Simulation summary

Nb2GaC in R-3m | DFT-HSE06 | calculated bandgap energy 0.00 eV
1T-TaTe2 in P-3m1 | DFT-HSE06 | DOS near EF (about ±0.2 eV) 0.473 states/eV per atom | Fermi velocity averaged over the Fermi surface 6.396 10⁵ m/s
Pb₄Ga₄GeS₁₂ in No. 114, (001) in-plane biaxial strain of +2.4% | GW (G₀W₀@PBE) | calculated Eg (direct) 3.154 eV; vs expt.: unstrained Pb4Ga4GeS12 (P-421c): band gap = 2.35 eV (optical spectrum)
α-Bi₂SeO₅, shear strain of +3.6% between the [001] and [100] directions | HSE06+D3(BJ) | calculated bandgap energy 4.09 eV
Cd2Sn2HgTe5 in P1 | DFT-r2SCAN | atomic volume 29.6 Å³ per atom
AgSbSn in No. 166 | PET-OMat-S (machine-learned potential) (remark: doubtful: it relaxed to a cell whose proportions differ from the given one's by over 8%) | G_Hill 7.69 GPa | Young's modulus E in the Hill approximation 22.02 GPa | C11 72.02 GPa | C12 61.49 GPa | C13 49.26 GPa | C33 51.32 GPa
Ca₃ZrTi₂O₉ in No. 164 | DFT-r2SCAN | effective mass of electrons 0.66 m_0
Ti₅CuNi₂ in No. 123 | DFT-HSE06 | DOS near EF (about ±0.4 eV) 1.133 states/eV per atom